According to DFT (PBEsol), Al3GaP2N2 (I4/mmm) has a cell volume per atom of 12.7 Å3/atom. At the DFT-LDA level, vanadium monoselenide (P6<sub>3</sub>/mmc) (-1.6% biaxial strain parallel to (0001)) (remark: not the ground state) shows a cell volume per atom of 15.8 Å3/atom. Experiment gives unstrained VSe (P63/mmc) a volume of 16.59 Å³/atom (diffraction). According to DFT (PBEsol), AlPtZr (P-62m) has a cell volume per atom of 17.5 Å3/atom. At the HSE03 level, AuLa<sub>2</sub>Sr (P4mm) shows a calculated band gap of 0.00 eV.